DFT results

rhombohedral cadmium mercury telluride CdHg₇Te₈ (No. 160) was studied in r²SCAN, where its mean atomic volume equals 36 Å³ per atom. ZnCd4S4Se (P1) (-1.5% uniaxial strain along [010]) was studied in HSE06, where its mean atomic volume equals 25 Å³ per atom. Within PET-OMat-S (machine-learned potential), trigonal Ta₂MoCo₈Ni intermetallic (No. 156) is found to have a mean atomic volume of 12 Å³ per atom. Fe4CoGa5 (P4/mmm) (+2% biaxial strain in the (001) plane) was studied in PBEsol, where its relative change in the (001) interplanar spacing equals -2.215 %. Within Stillinger-Weber (force field), trigonal HgZn₃S₃Se (No. 156) is found to have a lowest zone-center optical phonon frequency (negative if imaginary) of 47.33 cm-1. Within optB88-vdW, orthorhombic C₂H₆Br₅SeTa (No. 36) ((100)-plane biaxial strain: -0.8%) (remark: doubtful) is found to have a mh* (harmonic average over directions) of 2.186 m₀. orthorhombic trilithium tantalate (No. 31) (under 7.5 GPa pressure) was studied in DD-r2SCANH, where its computed minimum direct band gap equals 7.001 eV. In the lab, Li3TaO4 (alloy, Fm-3m) at ambient pressure shows a smallest direct gap of 4.95 eV (diffuse reflectance). Within r²SCAN, orthorhombic scandium sulfide Sc₄S₃ (No. 65) (-4.5% (001) biaxial strain, out-of-plane dimension fixed) is found to have an electronic density of states near the Fermi level (within about 0.2 eV) of 0.439 states/eV per atom, an energy difference ΔE with respect to the unstrained lattice of 61.51 meV per atom and an avg. in-plane stress (+ = tension) of -12.44 GPa. Sn2Ge2SSe3 (I4/mmm) was studied in r²SCAN, where its formation enthalpy equals -0.2 eV/atom. rhombohedral magnesium hafnium bismuth oxide Mg₂HfBiO₆ (No. 146) ((0001)-plane biaxial strain: +1.2%) was studied in r²SCAN, where its electronic density of states near the Fermi level (within about 0.2 eV) equals 0.486 states/eV per atom, its energy difference ΔE with respect to the unstrained lattice equals 3.076 meV per atom and its avg. in-plane stress (+ = tension) equals 3.642 GPa. Within HSE06, Lu6O6SeS2 (P-31m) is found to have a computed minimum direct band gap of 3.864 eV. hexagonal mercury(II) sulfide (No. 194) was studied in r2SCAN+D3(BJ), where its theoretical density equals 9.064 g/cc, its average nearest-neighbor distance equals 2.774 angstrom, its a equals 3.857 angstrom, its length of lattice vector c equals 6.615 angstrom and its closest interatomic contact involving mercury equals 2.774 angstrom. In experiments on HgS (cinnabar, P3121), the density is 8.176 g/cm³. tetragonal TiCo₄Al₅ intermetallic (No. 123) was studied in MACE-MPA-0 (machine-learned potential), where its VRH shear modulus G equals 101.8 GPa, its Hill Young's modulus EH equals 256.2 GPa, its stiffness matrix element C11 equals 274.9 GPa, its stiffness matrix element C12 equals 121.3 GPa, its stiffness matrix element C13 equals 133.6 GPa and its stiffness matrix element C33 equals 260.8 GPa. Within MACE-MPA-0 (machine-learned potential), monoclinic Cd₃Hg₃SSe₅ (No. 8) is found to have a mean atomic volume of 30 Å³ per atom. tetragonal indium gallium selenide InGaSe₂ (No. 84) was studied in rSCAN, where its mean atomic volume equals 37 Å³ per atom. Within PET-OMat-S (machine-learned potential), trigonal NiTi intermetallic (No. 157) (under 4 GPa pressure) is found to have a mean atomic volume of 13 Å³ per atom. Experiment gives NiTi (P21/m) at ambient pressure a volume of 13.64 Å³/atom (diffraction). Within r²SCAN, tetragonal cobalt nickel nitride Co₄Ni₄N (No. 139) (uniaxial strain ε = +1.2% along [001]) is found to have a net magnetic moment μ of 1.0 Bohr magnetons per atom. cubic PtAg₃ intermetallic (No. 221) (+2.4% shear deformation between [001] and [110]) was studied in optB86b-vdW, where its computed E_gap equals 0.0 eV. tetragonal silver gold gallium selenide AgAuGa₂Se₄ (No. 82) ([100] axis strained by +2.25%, remaining dimensions unchanged) was studied in r²SCAN (remark: doubtful: the gap is so narrow that the bands may be crossed or inverted), where its computed minimum direct band gap equals 0.144 eV. hexagonal indium gold aluminum germanide In₃AuAl₃Ge₂ (No. 189) ((10-10)-plane biaxial strain: +1.2%) was studied in PBEsol, where its mean atomic volume equals 20 Å³ per atom. Within MS1, TaWMo2S8 (Cm) is found to have an electronic density of states near the Fermi level (within about 0.4 eV) of 0.250 states/eV per atom. tetragonal PdNi₂In intermetallic (No. 123) ((001)-plane biaxial strain: +2%) was studied in r²SCAN, where its a equals 3.921 angstrom, its length of lattice vector c equals 3.654 angstrom, its theoretical density equals 10.01 g/cc, its average nearest-neighbor distance equals 2.680 angstrom, its shortest In–X distance (X in the first shell) equals 2.680 angstrom and its first-shell In bond distance (max.) equals 2.773 angstrom. tetragonal MgZrBi intermetallic (No. 129) was studied in SG4, where its electronic density of states near the Fermi level (within about 0.2 eV) equals 0.303 states/eV per atom, its VRH shear modulus G equals 32.62 GPa, its Hill Young's modulus EH equals 84.31 GPa, its stiffness matrix element C11 equals 104.8 GPa, its stiffness matrix element C12 equals 56.08 GPa and its stiffness matrix element C13 equals 36.40 GPa. Zr4N5 (I4/m) was studied in MS0 (remark: doubtful: it includes the strain energy of another functional's geometry), where its formation enthalpy equals -1.7 eV/atom.